First-principles data

[vdW-DF-cx] La2O2Se (P-3m1, No. 164): calculated minimum direct band gap = 2.782 eV
[PBE0] K2SeBr6 (Fm-3m, No. 225), [110] axis strained uniaxially by -0.5%: calculated minimum direct band gap = 3.427 eV
[optB86b-vdW] Ge2SiN4 (Cc, No. 9), -1.5% (010) biaxial strain: calculated minimum direct band gap = 2.732 eV
[DFT (PBE)] Sn2PbSeTe2 (P2_1/m, No. 11): calculated minimum direct band gap = 0.171 eV
[HSE03] LuSBr (Pmmn): calculated minimum direct band gap = 3.634 eV
[r²SCAN+rVV10] CdSn2ZnO4 (P4mm, No. 99): calculated minimum direct band gap = 0.800 eV
[B3LYP] Cd2Zn2S3Se (P3m1, No. 156), +1.5% (0001) biaxial strain: calculated minimum direct band gap = 2.196 eV
[DFT (PBEsol)] Sr2SnHfO6 (P4/mmm, No. 123): calculated minimum direct band gap = 3.057 eV
[DFT (r2SCAN)] Al4N3P (P-43m, No. 215) (remark: doubtful: the gap is so narrow that the bands may be crossed or inverted): calculated minimum direct band gap = 0.228 eV
[HSE06@PBE] TaNbO5 (Pmm2), +2.4% shear strain between [100] and [010]: calculated minimum direct band gap = 4.562 eV
[HSE06@PBE] MgCdZn2O4 (Amm2, No. 38), [010] axis strained uniaxially by +1.5%: calculated minimum direct band gap = 2.216 eV
[DFT (r2SCAN)] Al3PAsSb (P3m1): calculated minimum direct band gap = 1.099 eV
[GW (G0W0 from PBE)] Al4TeSe2S (P3m1), -0.75% biaxial strain in the (0001) plane: calculated minimum direct band gap = 2.358 eV
[PBE0] altaite (PbTe), [001] axis strained uniaxially by -1.2%: calculated minimum direct band gap = 1.666 eV; vs experiment: unstrained PbTe (rocksalt, Fm-3m): smallest direct gap = 0.32 eV (300 K, direct)
[HSE06@PBE] Ta2O5 (Cmmm, No. 65), [001] axis strained uniaxially by +1.5%: calculated minimum direct band gap = 4.368 eV; vs experiment: unstrained Ta2O5 (Amm2): band gap = 4.0 eV (powder, diffuse reflectance)
[GW (G0W0 from PBE)] sphalerite ZnTe: calculated minimum direct band gap = 1.985 eV; vs experiment: band gap = 2.25 eV (zinc blende)
[DFT (PBE)] LiCd5O3F5 (R3m, No. 160), -1% (0001) biaxial strain: calculated minimum direct band gap = 0.911 eV
[DFT (PBEsol)] AlCl3, free-standing 2D crystal, biaxial in-plane strain ε = +1%: calculated minimum direct band gap = 5.585 eV
[GW (G0W0 from PBE)] HfO2 (P42/nmc): calculated minimum direct band gap = 6.228 eV; vs experiment: HfO2 (monoclinic, P21/c): smallest direct gap = 5.61 eV (powder, 300 K, diffuse reflectance)
[DFT (PBEsol)] InGaP2 (Cm), at 2 GPa: calculated minimum direct band gap = 1.159 eV; vs experiment: Ga0.5In0.5P (alloy, F-43m) at ambient pressure: band gap = 1.92 eV (298 K, totally disordered alloy, near 1:1 Ga:In)
[hybrid DFT (HSE06)] zircon-type ScPO4 (I41/amd), +1% biaxial strain in the (001) plane: calculated minimum direct band gap = 6.962 eV
[DFT (r2SCAN)] InGa4AlP6 (P3m1, No. 156): calculated minimum direct band gap = 1.393 eV
[PBE+D3] InGa2Al3N6 (Cm), +2.4% biaxial strain in the (010) plane: calculated minimum direct band gap = 1.606 eV
[GLLB-SC] Ga7AlN8 (P3m1, No. 156), biaxially strained by +2% in the (0001) plane, cell otherwise fixed: calculated minimum direct band gap = 3.130 eV